Compound; Space group; System; Functional; Volume [Å³/atom]; experiment
hcp Mg; P63/mmc; at 1.5 GPa; MEAM (force field); 22.3; Mg (P63/mmc) at ambient pressure: volume 23.24 Å³/atom (diffraction)
BaSrTiZrO6; F-43m; -1.6% biaxial strain in the (001) plane; CHGNet 0.3.0 (machine-learned potential); 13.6; -
cubic Pt2SiO4; Fd-3m, no. 227; -; GGA-PBEsol; 11.3; -
bcc In; -; started as I4/mmm; GGA-PBEsol; 25.8; In (I4/mmm): volume 26.02 Å³/atom (diffraction)
rhombohedral indium gallium phosphide (In6GaP7); R3m, no. 160; -; SevenNet-0 (machine-learned potential); 25.6; -
tetragonal zirconium titanium oxide (ZrTi3O8); P-4m2, no. 115; -1.5% uniaxial strain along [110]; rigid-ion Morse (force field); 12.2; -
tetragonal scandium platinum nickel silicide (ScPtNiSi2); I4mm, no. 107; -; MACE-MPA-0 (machine-learned potential); 15.2; -
trigonal TiMoSSe3; P3m1, no. 156; -; PBE+D3(BJ); 19.7; -